Calculated properties

## calcium metaantimonate (P4$_2$/mnm)
DFT-HSE06 results
computed energy gap: 2.74 eV
measured: CaSb2O6 (P-31m): band gap 5.0 eV (powder, optical)

## Ba$_2$Sb$_2$O$_7$ (Imma)
DFT-HSE06 results
computed energy gap: 2.92 eV

## Sc$_2$S (P4/nmm)
r²SCAN+rVV10 results
crystal elongation from the Wulff construction: 1
Wulff shape flatness: 1.39
percentage of total facet area from the dominant form in the equilibrium morphology: 51 %
weighted surface energy of the Wulff shape: 0.959 J m-2
ΔE$_f$ (5 nm particle): -1.243 eV/atom

## (10$\bar{1}$0) Ta$_4$AlC$_3$ surface (P6$_3$/mmc)
DFT-r2SCAN results
WF: 3.79 eV

## anhydrite (calcium sulfate) (Cmcm)
DFT-r2SCAN results
volumetric mass density: 2.97 g/cm3
formation energy with respect to competing phases: -255 meV atom⁻¹
cohesive energy: 5.10 eV/atom
measured: density 2.98 g/cm³ (anhydrite, specific gravity), cohesive energy 2887.8 kJ/mol (298.15 K, enthalpy of atomisation at 298 K)

## Ni7PtSi8 (P-1), interstitial N
DFT-r2SCAN results
binding energy of a single interstitial N atom: -1.48 eV
lattice volume expansion due to a single nitrogen interstitial: 8.0 Å3
change in total magnetization of the cell upon insertion of one N atom: 0.00 Bohr magnetons

## akimotoite (magnesium metasilicate) (R$\bar{3}$)
DFT-HSE06 results
volume: 8.7 Å^3/atom
measured: volume 8.75 Å³/atom (diffraction)

## Ag3SnTe4 (I-42m)
r²SCAN+rVV10 results
net magnetic moment μ: 0.00 μB/atom